CaF2 (Fm-3m) | DFT (PBEsol) (remark: without LO-TO splitting) | top optical phonon: 319 cm-1; vs experimental value: highest zone-centre phonon = 323 cm⁻¹ (fluorite, single crystal, 300 K, Raman spectroscopy)
CsO (Immm), +1.2% biaxial strain in the (001) plane | BLYP+D3 | energy relative to the unstrained cell: 0.974 meV/atom | mean in-plane stress, positive in tension: 0.444 GPa